First-principles data

[r²SCAN+SOC] Ta8Pt (I4/mmm), point defect Pt_Ta^{×} (8-fold site), 27-atom cell, Ta-rich (remark: doubtful: it includes the strain energy of another functional's geometry): E_form = 1.30 eV
[LDA] Mg2Pb5Se7 (P-1), point defect Mg_i^{×}, 28-atom cell: calculated ε(lowest unoccupied) − ε(highest occupied) = 0.000 eV
[MS-PBEl] Hf3Si (1 1 0) surface (I-4), 7.6 Å film: work function φ = 3.32 eV
[HSE] NaLi2AgI4 (Aem2): GH = 4.22 GPa, Young's modulus E in the Hill approximation = 11.62 GPa, Hill-averaged Poisson ratio = 0.377, longitudinal sound velocity vl (polycrystalline) = 2.398 km/s, transverse sound velocity vt of the polycrystalline aggregate = 1.065 km/s, Debye temperature from elastic constants = 107.9 K
[vdW-DF2] SrCu3, slab cut parallel to the (11-20) plane, about 10 Å thick, with Ag for the outermost Cu (remark: doubtful): density of states within about 0.2 eV of the Fermi energy = 0.415 states/eV per atom
[HSE] BeLa3AlS7 (P63), point defect P_S (site 1 of 3), 1 in 28: calculated maximum gap around the Fermi energy = 1.776 eV, calculated ε(lowest unoccupied) − ε(highest occupied) = 0.819 eV, total spin magnetic moment of the cell = 1 Bohr magnetons, maximum local spin moment = 0.311 Bohr magnetons
[HISS] Pb3Sn3S2Se4 (P-3m1), (10-10) surface, 7.3 Å film: ionization energy = 5.42 eV
[BEEF-vdW] Pt2NiIn4 (10-11) surface (R-3m), 10.9 Å film: work function φ = 4.24 eV
[HSE] MnPt7Ge2 (I4/mmm), (100) surface, 5.9 Å film: work function φ = 5.07 eV
[r²SCAN+SOC] Ti2NbAl9 (I4/mmm), point defect Al_Nb^{×}, 48-atom cell, from the pure elements (remark: doubtful: it includes the strain energy of another functional's geometry): E_form = 2.57 eV
[LDA] Cu2Au3Sn (P1) (remark: doubtful: the cells may differ in a second way, such as a distortion that only some of them made, so their differences needn't come from the stated change): density of states within about 0.4 eV of the Fermi energy = 0.315 states/eV per atom
[HSE] Ca3Zn8In3 (C2/m), point defect V_In^{×} (8-fold site), 28-atom cell, from the pure elements (remark: doubtful: it includes the strain energy of another functional's geometry): E_form = 1.27 eV
[HSE] Ca2Zn3Al (P63/mmc), (10-10) surface, 9.6 Å film: calculated E_gap = 0.00 eV
[GGA-PBEsol] rock-salt MnN (Fm-3m), F substituting for N, 1 in 16 (remark: not the ground state): substitution energy = -1.40 eV
[HSE03+SOC] Heusler MgPd2Sb (1 1 0) surface, 9.1 Å film: work function φ = 4.31 eV
[r²SCAN+SOC] AgZn2GaO4 (I-42m), point defect Ga_Ag^{×}, 32-atom cell, from the pure elements (remark: doubtful: it includes the strain energy of another functional's geometry): E_form = -0.50 eV
[optB86b-vdW] Pt2SnBi (11-20) surface (P-6m2), 10.6 Å film (remark: doubtful): density of states within about 0.2 eV of the Fermi energy = 0.458 states/eV per atom
[GGA-PBEsol] FeCoSb4 (1 1 0) surface (P2/m), 8.4 Å film (remark: doubtful): γ_surf = 0.99 J/m2
[HSE] Pd3AuP8 (R-3), point defect B_i^{×}, 24-atom cell: density of states within about 0.4 eV of the Fermi energy = 0.273 states/eV per atom
[MACE-MPA-0 (machine-learned potential)] YbAuIn2 (Cmcm): atomic volume = 24.1 Å^3/atom [experimental value: volume = 23.16 Å³/atom (diffraction)]
[r²SCAN] ScMn4Al8 (C2/m): a = 9.924 Å, b lattice parameter = 8.661 Å, unit-cell edge length c = 4.848 Å
[HSE] Hg3ZnSe2Te2 (11-20) surface (R3m), 4.4 Å film: calculated E_gap = 2.19 eV
[r²SCAN] Pb2SeTe (1 0 1) surface (I41/amd), 11.2 Å film: ionization energy = 4.64 eV
[MS0] RbGaF3 (P-1): formation energy from the elements = -2.60 eV per atom
[r²SCAN] MnZn2N3 (1 0 0) surface (Cmc21), 4.7 Å film (remark: not the ground state): ionization energy = 4.42 eV
[HISS] Pt4NiAg (1 0 1) surface (P4/mmm), 8.0 Å film: work function φ = 4.91 eV
[PBEsol+DMFT] Cu3Co (R-3m): maximum long-time d-shell magnetic moment in the paramagnetic phase = 1.493 Bohr magnetons, largest instantaneous d-shell magnetic moment = 1.774 Bohr magnetons, quasiparticle mass enhancement factor m*/mb = 5.277
[rVV10] gamma-InSe (R3m), sheet, 2 layers: CBM depth below vacuum = 5.01 eV [experimental value: InSe (layered, R3m): electron affinity = 4.45 eV (few layers)]
[PET-MAD-S 1.6 (machine-learned potential)] MgZr2Mo (1 1 0) surface (P4/mmm), 9.6 Å film: γ_surf = 1.65 J/m2
[r²SCAN] spinel GeCu2O4 (I41/amd), point defect Ir_Cu, 1 in 8: a = 5.550 Å, mean distance between the dopant and its 4 nearest neighbours = 1.996 Å, ΔV/V (per-atom volumes) = 7.183 %
[r²SCAN+rVV10] Sc2ZrCo3 (P4/mmm): density of states within about 0.4 eV of the Fermi energy = 0.414 states/eV per atom, spin polarization P close to the Fermi level = 34.51 %, maximum local spin moment = 1.204 Bohr magnetons
[PET-OMat-S (machine-learned potential)] Co9B2CSn3 (P-3m1): atomic volume = 11.5 Å^3/atom